WRu2Be (space group Fm-3m); r2SCAN; magnetization M: 0.00 μ_B/atom
lithium zinc nitride (space group Pnma); HSE06; calculated smallest valence-to-conduction band separation at the same k-point: 1.94 eV; theoretical density: 4.88 g cm⁻³; energy above the convex hull of competing phases: 41 meV atom⁻¹; vs experimental value: LiZnN (F-43m): band gap 1.98 eV (photoacoustic spectroscopy); LiZnN (antifluorite type, F-43m): density 4.61 g/cm³
AgSe2 (space group Pa-3); r2SCAN; magnetization M: 0.00 μ_B/atom
ordered K1.5Li1.5P (space group R-3m); r2SCAN+rVV10; theoretical density: 1.59 g cm⁻³; energy above the convex hull of competing phases: 36 meV atom⁻¹; cohesive energy (E_coh): 2.39 eV/atom
HSi2O3Cl (space group P3); optB86b-vdW; magnetization M: 0.00 μ_B/atom
HfRuSi (space group Ima2); PBE; calculated bandgap energy: 0.00 eV
Rh3PdHg4Tl2 (space group I4/mcm); r2SCAN; G: 34 GPa; Young's modulus (Y): 93 GPa
anatase-type ZrO2 (space group I41/amd); r2SCAN; E_f: -3.69 eV/atom; vs experimental value: ZrO2 (baddeleyite, P21/c): formation enthalpy -1097.5 kJ/mol (298.15 K)
LiYPb (space group P63mc); r2SCAN; G: 45 GPa; Young's modulus (Y): 105 GPa
huntite-type terbium iron borate; r2SCAN+U; theoretical density: 4.66 g cm⁻³; energy above the convex hull of competing phases: 19 meV atom⁻¹
NbON (space group P4/nmm); r2SCAN+rVV10; volume: 11.7 Å^3/atom; vs experimental value: NbON (P21/c): volume 10.65 Å³/atom (diffraction)
Mg2Au3Ga (space group P-3m1); PBE; G: 15 GPa; Young's modulus (Y): 43 GPa
K2BiRuO6 (space group R-3); r2SCAN; maximum local magnetic moment: 1.38 μB; saturation magnetization: 0.00 T; lowest energy among non-FM spin configurations, referenced to FM: -241 meV per magnetic atom
CaMnTc2O6 (space group P42/nmc); r2SCAN+U; magnetization M: 0.00 μ_B/atom
TaI3Br2 (space group Pmmn); r2SCAN+D4; lattice energy (E_latt): 65.7 kJ mol⁻¹
Os4Be2Si3 (space group R-3m); r2SCAN; theoretical density: 12.44 g cm⁻³; energy above the convex hull of competing phases: 217 meV atom⁻¹; cohesive energy (E_coh): 6.22 eV/atom; total density of states (TDOS) at E_F: 0.39 per eV per atom
indium monoselenide (space group C2/m); vdW-DF3-opt2; volume: 29.1 Å^3/atom
half-Heusler LaAuPb; r2SCAN; theoretical density: 10.30 g cm⁻³; energy above the convex hull of competing phases: -105 meV atom⁻¹; cohesive energy (E_coh): 4.27 eV/atom; total density of states (TDOS) at E_F: 0.01 per eV per atom
Cs2ZrBi2 (space group Ibam); PBE; calculated smallest valence-to-conduction band separation at the same k-point: 0.31 eV
V6GaSi (space group Pm-3); r2SCAN; volume: 13.1 Å^3/atom
Fe4(PO4)3(OH)3 (space group C2/c); r2SCAN+U; E_f: -1.98 eV/atom
HfCu (space group P4/nmm), spin-restricted; PBE; G: 55 GPa; Young's modulus (Y): 144 GPa
MgZrIn2 (space group P4/mmm); r2SCAN; bulk modulus B_0: 69 GPa
Ni3MoO6 (space group C2); r2SCAN+U (remark: the magnetic order is undecided); magnetization M: 0.20 μ_B/atom